Simulation summary

- Pt9Sn2Sb (space group P4/mmm), Ir substituting for Pt (site 2 of 4), 1 in 18: HSE06 substitution energy 0.6 eV
- AsRhV, film with its surfaces parallel to the (100) planes, about 12 Å thick, with Sb for the outermost As: r²SCAN (remark: doubtful) electronic density of states near the Fermi level (within about 0.2 eV) 0.558 states/eV per atom, spin polarization near the Fermi level -6.74 %, maximum local spin moment 2.102 μB
- cubic AlCo$_2$Mn (space group No. 225), (110) surface plane, 6.0 Å film: BEEF-vdW workfunction 4.9 eV
- monoclinic GeO$_8$Sn$_2$Zn$_2$ (space group No. 12), (100) surface plane, 15.6 Å film: r²SCAN (remark: doubtful: it includes the strain energy of another functional's geometry) E$_{surf}$ 0.4 J m-2
- LaCuAlSi2 (space group I-4m2), (100) surface, 4.1 Å film: r²SCAN workfunction 3.8 eV
- tetragonal Mo$_4$Si$_3$W (space group No. 140), (101) surface plane, 4.4 Å film: r2SCAN+SOC (remark: doubtful: it includes the strain energy of another functional's geometry) E$_{surf}$ 2.3 J m-2
- monoclinic CdClO$_2$Sb (space group No. 11), (010) surface plane, 8.0 Å film: r²SCAN E$_{surf}$ 0.5 J m-2
- orthorhombic Al$_3$AsInP$_3$ (space group No. 25): GFN1-xTB (tight binding) isotropic shear modulus μ (Hill approximation) 29.52 GPa, E$_{Hill}$ 77.38 GPa, ΔE$_{mix}$ vs. Pmm2 InAl$_3$As$_4$ and Pmm2 InAl$_3$P$_4$ -18.18 meV/atom, Poisson's ratio (Voigt–Reuss–Hill average) 0.311, Vickers hardness (empirical model) 4.457 GPa, v$_L$ (polycrystal) 5.670 km s⁻¹
- tetragonal CoFe$_4$NiPt$_2$ (space group No. 99), (110) surface plane, 7.5 Å film: PBEsol electronic density of states near the Fermi level (within about 0.2 eV) 0.998 states/eV per atom, spin polarization near the Fermi level -53.74 %, maximum local spin moment 3.157 μB
- stannite-type Cu$_2$S$_4$SiZn, Te substituting for S (Te$_{S}$), 1 in 16: BEEF-vdW (remark: doubtful: it includes the strain energy of another functional's geometry) substitution energy 1.4 eV
- Sc2Cr2CSi2 (space group C2/m): vdW-DF-cx (remark: doubtful: it includes the strain energy of another functional's geometry) formation energy -0.6 eV per atom
- monoclinic Br$_2$K (space group No. 12), (010) surface plane, 4.9 Å film: HSE06 computed minimum direct energy gap 3.523 eV
- rhombohedral CuK$_4$RbSb$_2$ (space group No. 166): LDA hole effective mass (harmonic mean over directions) 0.804 m_e
- orthorhombic CsFH$_2$Na$_2$ (space group No. 71): PET-MAD-S 1.6 (machine-learned potential) (remark: doubtful: it relaxed to a cell whose proportions differ from the given one's by over 8%; without LO-TO splitting) top zone-centre optical mode 895 cm^-1
- rhombohedral Ag$_7$In$_6$ (space group No. 166), (10$\bar{1}$1) surface plane, 14.4 Å film: BEEF-vdW electronic density of states near the Fermi level (within about 0.2 eV) 0.282 states/eV per atom
- orthorhombic AgAu$_5$Sc$_6$ (space group No. 65): PBEsol electronic density of states near the Fermi level (within about 0.4 eV) 0.852 states/eV per atom, isotropic shear modulus μ (Hill approximation) 36.64 GPa, E$_{Hill}$ 99.06 GPa, Poisson's ratio (Voigt–Reuss–Hill average) 0.352, v$_L$ (polycrystal) 4.017 km s⁻¹, S-wave velocity of the polycrystalline material 1.921 km s⁻¹
- tetragonal LaNiSc$_2$ (space group No. 123), (110) surface plane, 11.4 Å film: r²SCAN workfunction 3.2 eV
- tetragonal NNi$_2$Si$_2$Sr (space group No. 139), neutral Si antisite on the Ni site (Si$_{Ni}$), 30-atom cell, from the pure elements: OFR2 (remark: doubtful: it includes the strain energy of another functional's geometry) ΔE$_f$ 1.3 eV
- HgZn2S2Te (space group Imm2), Al substituting for Hg, 1 in 5: HSE06 computed largest eigenvalue gap in the neighborhood of the Fermi level 1.084 eV, computed highest occupied to lowest unoccupied eigenvalue gap 0.000 eV
- Hf4VN4 (space group I4/m), (100) surface, 6.9 Å film: r²SCAN workfunction 2.4 eV
- tetragonal InNbTa (space group No. 107): PBEsol cell volume per atom 19 Å³ per atom
- Ta4GaSe4S4 (space group F-43m): PET-MAD-S 1.6 (machine-learned potential) Poisson's ratio (Voigt–Reuss–Hill average) 0.334, v$_L$ (polycrystal) 3.671 km s⁻¹, S-wave velocity of the polycrystalline material 1.831 km s⁻¹, Debye temperature derived from elastic moduli 220.6 K
- monoclinic As$_4$O$_2$SSe$_3$ (space group No. 8): r2SCAN+rVV10 (remark: doubtful: it includes the strain energy of another functional's geometry) ΔE$_{mix}$ vs. C2/m As$_2$OS$_2$ and C2/m As$_2$OSe$_2$ -0.818 meV/atom
- orthorhombic Al$_6$Co$_5$Fe (space group No. 65): r2SCAN+rVV10 formation energy -0.5 eV per atom
- monoclinic Mo$_4$TaTi$_2$W$_2$ (space group No. 12), (100) surface plane, 19.1 Å film: MACE-MPA-0 (machine-learned potential) E$_{surf}$ 3.0 J m-2
- tetragonal BiLiSr (space group No. 129), Cd substituting for Li (Cd$_{Li}$), 1 in 8: PBEsol substitution energy 1.1 eV
- tetragonal AgAsO$_4$Zn (space group No. 82): TASK electron effective mass 0.40 m_e
- monoclinic Al$_5$CoNi$_4$ (space group No. 12), (110) surface plane, 7.6 Å film: r2SCAN+rVV10 workfunction 4.6 eV
- cubic AuInNi$_4$ (space group No. 216), neutral Ni vacancy (V$_{Ni}$), 24-atom cell, from the pure elements: PBEsol (remark: doubtful) ΔE$_f$ 0.8 eV
- monoclinic Hf$_2$S$_7$Se$_3$Zr$_3$ (space group No. 8), 2D form, 1 layer: MS0 computed band gap 1.2 eV
- hexagonal TeZn (space group No. 181): HSE06 cell volume per atom 26 Å³ per atom; vs experiment: TeZn (F-43m): volume 28.22 Å³/atom (diffraction)
- trigonal In$_2$PSb (space group No. 164), (10$\bar{1}$0) surface plane, 3.4 Å film: r2SCAN+D3(BJ) (remark: doubtful) electronic density of states near the Fermi level (within about 0.2 eV) 0.296 states/eV per atom